Calculated properties

According to PBEsol, V substituting for U in Cs2UO4 (space group I4/mmm) (1 in 5) has a net spin magnetic moment per cell of 0.913 Bohr magnetons and a largest local spin magnetic moment μ_spin of 0.086 Bohr magnetons.
At the HSE06 level, a neutral N vacancy (next to 2 Hf and 4 Ti) in HfTi4C2N3 (space group C2/m) (30-atom cell, from the pure elements) (remark: doubtful: it includes the strain energy of another functional's geometry) shows an E_f of 2.8 eV.
According to HSE06, a (110) thin film of MgZrZn₂ (t ≈ 9 Å, outermost Mg atoms replaced with Ag) has an electron work function of 4.0 eV.
According to PBEsol, Ba₂YInAg₂S₂Se₄ (space group No. 12) has a mean atomic volume of 25 Å3/atom.
According to r2SCAN+rVV10, a (110) thin film of TiRu (film thickness ~9 Å) has an electron work function of 4.7 eV.
According to LDA, LaCuS₂ (112̄0) (space group No. 156) (d_slab = 12.1 Å) (remark: doubtful: it includes the strain energy of another functional's geometry) has a γ_surf of 0.6 J/m².
According to PBEsol, ScRh2Pt2In3 (space group Cm) (remark: doubtful: the cells may differ in a second way, such as a distortion that only some of them made, so their differences needn't come from the stated change) has a density of states within about 0.4 eV of the Fermi energy of 0.384 states/eV per atom.
At the vdW-DF level, KLiSe (space group P4/nmm) shows a mean atomic volume of 26 Å3/atom. In the lab, it shows a volume of 24.62 Å³/atom (diffraction).
According to BEEF-vdW, a neutral O interstitial in MoPd9Ag2 (space group P4/mmm) (24-atom cell, from the pure elements) (remark: doubtful: it includes the strain energy of another functional's geometry) has an E_f of 0.7 eV.
According to PET-OMAD-S (machine-learned potential), Cd-site Bi in chalcopyrite CdGeAs₂ (1-in-8 replacement) has a substitutional energy of 1.3 eV.
According to r2SCAN+SOC, InAl₂P₂Sb (112̄0) (space group No. 156) (d_slab = 8.1 Å) has a γ_surf of 0.5 J/m².
At the r2SCAN+SOC level, Ru₃Rh (100) (space group No. 44) (d_slab = 8.1 Å) shows an electron work function of 4.4 eV.
At the HSE06 level, S-site Se (next to 2 Ba and 4 Sr) in ordered Ba₀.₂₅Sr₀.₇₅S (space group No. 65) (1-in-16 replacement) shows a computed widest DOS gap near the Fermi level EF of 3.288 eV and a computed E_LUMO − E_HOMO of 3.288 eV.
At the N12 level, Mo-site Li in 2H-MoTe₂ (1-in-8 replacement) (remark: doubtful: the moment doesn't fit the electron count, so bands are partly filled on this k-mesh) shows a net spin magnetic moment per cell of 1.62 Bohr magnetons and a largest local spin magnetic moment μ_spin of 0.377 Bohr magnetons.
At the r2SCAN+rVV10 level, Ba₃CrN₃ (space group No. 176) shows a density of states within about 0.4 eV of the Fermi energy of 0.176 states/eV per atom.
According to r2SCAN+SOC, neutral Li at an interstitial site in Ag₂CuInS₄ (space group No. 82) (32-atom supercell) has a density of states within about 0.4 eV of the Fermi energy of 0.588 states/eV per atom.